Simulation summary

* monoclinic LaCuS2 in P21/c, under an applied pressure of 16 GPa: PBEsol effective mass of electrons 0.38 m_e
* Au2Ga2S3Se in Pm: PBE mean bond length between the Au site and its 4 nearest neighbours 2.651 angstrom
* hexagonal CaHgOS in P63mc, (0001)-plane biaxial strain: +0.8%: PBEsol volume 19.6 A^3/atom
* YTaO4 in P-4m2: PW91 volume 11.7 A^3/atom; vs expt.: YTaO4 (P2/c): volume = 12.21 Å³/atom (diffraction)